* ZnSn(BO3)2 (R-3): PBEsol, at 300 K with vibrations PBEsol volume at 300 K including vibrational effects 9.75 Å3/atom
* TiAlSi (Cmcm): PBEsol, at 300 K with vibrations PBEsol volume at 300 K including vibrational effects 14.89 Å3/atom
* PaPtSn (#216): PBEsol, at 300 K with vibrations PBEsol volume at 300 K including vibrational effects 24.13 Å3/atom
* CuZr2Se4 (#227): PBEsol, at 300 K with vibrations PBEsol volume at 300 K including vibrational effects 22.57 Å3/atom
* SrAlSi (#187): PBEsol, at 300 K with vibrations PBEsol volume at 300 K including vibrational effects 24.45 Å3/atom
* ZrGeSb (#129): PBEsol, at 300 K with vibrations PBEsol volume at 300 K including vibrational effects 20.78 Å3/atom
* Nd4N3S (#221): PBEsol, at 300 K with vibrations PBEsol volume at 300 K including vibrational effects 18.66 Å3/atom
* TbNiPdP2 (#119): PBEsol, at 300 K with vibrations PBEsol volume at 300 K including vibrational effects 15.13 Å3/atom
* Ni3Si6As2P7 (#44): PBEsol, at 300 K with vibrations PBEsol volume at 300 K including vibrational effects 17.64 Å3/atom
* TaRe (#221): PBEsol, at 300 K with vibrations PBEsol volume at 300 K including vibrational effects 16.01 Å3/atom
* LiTi3N4 (#65): PBEsol, at 300 K with vibrations PBEsol volume at 300 K including vibrational effects 9.22 Å3/atom
* BaBi3 (Pm-3m): PBEsol, at 300 K with vibrations PBEsol volume at 300 K including vibrational effects 33.31 Å3/atom
* niobium tin carbide MAX phase: PBEsol, at 300 K with vibrations PBEsol volume at 300 K including vibrational effects 15.68 Å3/atom
* NiGa5 (#140): PBEsol, at 300 K with vibrations PBEsol volume at 300 K including vibrational effects 15.89 Å3/atom
* Y3Ir (#62): PBEsol, at 300 K with vibrations PBEsol volume at 300 K including vibrational effects 26.26 Å3/atom
* ZnZrN2 (P63/mmc): PBEsol, at 300 K with vibrations PBEsol volume at 300 K including vibrational effects 13.99 Å3/atom
* La3Sc (#221): PBEsol, at 300 K with vibrations PBEsol volume at 300 K including vibrational effects 31.55 Å3/atom
* TiRh5Ir4 (#166): PBEsol, at 300 K with vibrations PBEsol volume at 300 K including vibrational effects 13.90 Å3/atom
* LiHo2Al (#225): PBEsol, at 300 K with vibrations PBEsol volume at 300 K including vibrational effects 23.22 Å3/atom
* B19 MoPt: PBEsol, at 300 K with vibrations PBEsol volume at 300 K including vibrational effects 14.97 Å3/atom
* GaGe3Si6 (I-4m2): PBEsol, at 300 K with vibrations PBEsol volume at 300 K including vibrational effects 21.19 Å3/atom
* Ca5Pd6Ge6 (#229): PBEsol, at 300 K with vibrations PBEsol volume at 300 K including vibrational effects 19.63 Å3/atom [observed: volume = 19.88 Å³/atom (293 K, diffraction)]
* Zr3B5C (P-62m): PBEsol, at 300 K with vibrations PBEsol volume at 300 K including vibrational effects 9.92 Å3/atom
* DyCu2In (#225): PBEsol, at 300 K with vibrations PBEsol volume at 300 K including vibrational effects 17.59 Å3/atom [observed: volume = 17.91 Å³/atom (diffraction)]
* Pr2MgAu5Zn2 (#166): PBEsol, at 300 K with vibrations PBEsol volume at 300 K including vibrational effects 20.50 Å3/atom
* Tm2Cd5Zn2 (#12): PBEsol, at 300 K with vibrations PBEsol volume at 300 K including vibrational effects 20.44 Å3/atom
* Hf3Si2 (#127): PBEsol, at 300 K with vibrations PBEsol volume at 300 K including vibrational effects 17.70 Å3/atom
* YBe4Al4P8 (#164): PBEsol, at 300 K with vibrations PBEsol volume at 300 K including vibrational effects 17.82 Å3/atom
* TbH2 (Fm-3m): PBEsol, at 300 K with vibrations PBEsol volume at 300 K including vibrational effects 11.94 Å3/atom [observed: volume = 12.03 Å³/atom (diffraction)]
* Hf6Zr2N (P-3m1): PBEsol, at 300 K with vibrations PBEsol volume at 300 K including vibrational effects 19.99 Å3/atom
* Zr3C2 (#12): PBEsol, at 300 K with vibrations PBEsol volume at 300 K including vibrational effects 15.41 Å3/atom
* ZrBeSi (#109): PBEsol, at 300 K with vibrations PBEsol volume at 300 K including vibrational effects 14.44 Å3/atom